MgZn4Te5 (space group I-4, tetragonal) by PBEsol -> V/N 29 Å3/atom
In4NSb2As (space group Pm) by HSE06 -> V/N 27 Å3/atom
HfSe (space group I4_1md, tetragonal) by PBEsol -> V/N 19 Å3/atom
PdPtAgGa (space group I4/mmm, tetragonal) by WC -> V/N 15 Å3/atom
MgAl2SnO6 (space group R3, rhombohedral), under biaxial strain of +0.5% in the (0001) plane by MACE-MPA-0 (machine-learned potential) -> V/N 10 Å3/atom
NiGaP (space group F-43m, cubic) by LDA -> V/N 14 Å3/atom
HfAuCu4 (space group F-43m, cubic), under biaxial strain of +1% in the (001) plane by HSE06 -> V/N 14 Å3/atom
Na4Be4AsP3 (space group I4mm, tetragonal), 9 GPa by r2SCAN -> V/N 14 Å3/atom
HfMoC (space group Fmmm, orthorhombic) by r2SCAN -> V/N 13 Å3/atom
sodium aurate (NaAuO2) (space group C2/m, monoclinic) by PBEsol -> V/N 13 Å3/atom
YSc2In2N5 (space group I4/mmm, tetragonal) by SevenNet-0 (machine-learned potential) -> V/N 13 Å3/atom
La4Ge2Br3Cl (space group Cm, monoclinic) by PET-MAD-S 1.6+D3(BJ) (machine-learned potential) -> V/N 32 Å3/atom
NbRhPtZn (space group F222, orthorhombic) by SOGGA -> V/N 15 Å3/atom
LaGaOSe2 (space group Pca2_1, orthorhombic) by HSE06 -> V/N 22 Å3/atom
Cu2ZnGeTe3S (space group Cm, monoclinic), uniaxially strained by +1.2% along [010] by r2SCAN -> V/N 25 Å3/atom
Cu5Al (space group Cmmm, orthorhombic) by EAM (force field) -> V/N 13 Å3/atom
Y2Pt3Zn (space group R-3m, rhombohedral) by r2SCAN+SOC -> V/N 18 Å3/atom
WO3 (space group Pm-3m), +1.2% biaxial strain in the (111) plane by r2SCAN -> V/N 14 Å3/atom; vs experiment: unstrained WO3 (P21/c): volume = 13.22 Å³/atom (diffraction)
GeAs2Te4 (space group R-3m, rhombohedral) by r2SCAN+rVV10+SOC -> V/N 28 Å3/atom
Cd2ZnS2Te (space group P3m1) by Stillinger-Weber (force field) -> V/N 26 Å3/atom
Sc3FeRh2 (space group P4/mmm, tetragonal) by HSE06 (remark: doubtful) -> V/N 17 Å3/atom
VRh (space group Cmmm, orthorhombic) by TM -> V/N 13 Å3/atom; vs experiment: VRh (P4/mmm): volume = 13.58 Å³/atom (diffraction)
SnSiGe2 (space group Fmm2), +1.5% biaxial strain in the (010) plane by SOGGA -> V/N 26 Å3/atom
Cu2Ge4SbAs5 (space group Cm) by HSE06 -> V/N 23 Å3/atom